We ran rigid-ion Morse (force field) on GeSi₃O₈ in Fmm2, No. 42 and found that its volume per atom is 18.6 Å^3/atom.
When Zn₃As₂ in Pn3̄m, No. 224 (at 4 GPa) is calculated with r²SCAN, the volume per atom is 19.1 Å^3/atom. When Zn3As2 (Pn-3m) at ambient pressure is measured, the volume is 19.61 Å³/atom (diffraction).
When Li2O in Pn-3m is calculated with LDA, the volume per atom is 11.3 Å^3/atom. In experiments on Li2O (Fm-3m), the volume is 8.22 Å³/atom (diffraction).
When Cr₃GaB₄ in Pmmm, No. 47 (+2.4% biaxial strain parallel to (001)) is calculated with PBEsol, the volume per atom is 8.9 Å^3/atom.